the potassium strontium thorium oxide K₂Sr₂ThO₅ (C2/m) was studied in DFT-r2SCAN, where its cell volume per atom equals 17.7 Å³ per atom.
the yttrium platinum phosphide Y₂PtP (P6₃/mmc) was studied in DFT-r2SCAN, where its cell volume per atom equals 23.5 Å³ per atom.
Within DFT-r2SCAN, the zirconium nickel antimonide Zr₅NiSb₉ (P4/n) is found to have a cell volume per atom of 23.1 Å³ per atom.
Within DFT-r2SCAN, intermetallic CaAlSn (P6̄m2) is found to have a cell volume per atom of 26.4 Å³ per atom.
Within r2SCAN+rVV10, CsHgSb (P-6m2) is found to have a cell volume per atom of 39.4 Å³ per atom.
TiNiSi-type LaPtSn was studied in DFT-r2SCAN, where its cell volume per atom equals 24.2 Å³ per atom. Measurements on it find a volume of 23.63 Å³/atom (diffraction).
Within DFT-r2SCAN, Sr₃Ga₂N₂H (I4/mmm) is found to have a cell volume per atom of 18.8 Å³ per atom.
Within r2SCAN+rVV10, MoO₃·2H₂O (P1) is found to have a cell volume per atom of 10.6 Å³ per atom.
KBiF6 (Fm-3m) was studied in DFT-r2SCAN, where its cell volume per atom equals 24.8 Å³ per atom. In experiments on KBiF6 (P-4c2), the volume is 17.33 Å³/atom (diffraction).
Within r2SCAN+rVV10, the tantalum molybdenum telluride Ta₄MoTe₂ (I4/mmm) is found to have a cell volume per atom of 20.6 Å³ per atom.
the lutetium iridium silicide Lu₃Ir₂Si₃ (Cmcm) was studied in r2SCAN+rVV10, where its cell volume per atom equals 17.7 Å³ per atom.
Within DFT-r2SCAN, LaSbSiO₆ (P312) is found to have a cell volume per atom of 12.6 Å³ per atom.
Rb3Sn2O3Br (P-3m1) was studied in r2SCAN+rVV10, where its cell volume per atom equals 25.8 Å³ per atom.
Within r2SCAN+rVV10, AgHgGaSe3 (Cc) is found to have a cell volume per atom of 26.0 Å³ per atom.
Within DFT-HSE06, the sodium titanium oxide Na₂TiO₃ (C2/c) is found to have a cell volume per atom of 13.4 Å³ per atom.
ε-Ag3Sn (Pmmn) was studied in DFT-r2SCAN, where its cell volume per atom equals 18.8 Å³ per atom. Measurements on it find a volume of 18.49 Å³/atom (diffraction).